formula; symmetry; system; functional; remark; result; expt.
Sr₅Ca₃Ni₄; P1, no. 1; -; vdW-DF-cx; doubtful: it includes the strain energy of another functional's geometry; enthalpy of mixing ΔH_mix from the C2/m end members Ca₂Ni and Sr₂Ni 0.726 meV per atom; -
La₄Ti₃O₁₂; R3̄, no. 148; scandium on the titanium site (site 2 of 2), 1 in 6; r2SCAN+D3(BJ)-ATM; -; "total magnetization of the cell 0.996 μB; largest atomic spin magnetic moment 0.241 μB"; -
GeO₂ (100) surface; C2/m, no. 12; 13.7 Å film; HSE; -; calculated bandgap 4.35 eV; bulk GeO2 (rutile, P42/mnm): band gap = 4.68 eV (10 K, optical absorption)
Pd₃Se₂ (100) surface; Cmcm, no. 63; 5.4 Å film; r2SCAN+SOC; doubtful; mean density of states in a window of roughly ±0.2 eV centred on EF 0.434 states/eV per atom; -
BaTiO3; C2221; Br substituting for O (site 5 of 5), 1 in 18; MS1; -; "calculated max. energy gap near EF 2.573 eV; calculated E_gap (HOMO-LUMO) 0.000 eV"; BaTiO3 (perovskite): band gap = 3.2 eV (approximate, undoped)
HfAuCu₄; F4̄3m, no. 216; neutral vacancy on the copper sublattice, 24-atom cell; r²SCAN; -; "mean outward displacement of first-shell atoms from the defect site -0.074 Å; maximum host-atom displacement 0.084 Å"; -
MnRu5Al4; P4/mmm; (110) surface, 4.2 Å film; r²SCAN; doubtful; calculated bandgap 0.00 eV; -
EuIr2Si2; I4/mmm; -; GGA-PBEsol; -; "mean density of states in a window of roughly ±0.2 eV centred on EF 0.940 states/eV per atom; spin polarization near EF 65.58 %; largest atomic spin magnetic moment 6.633 μB"; -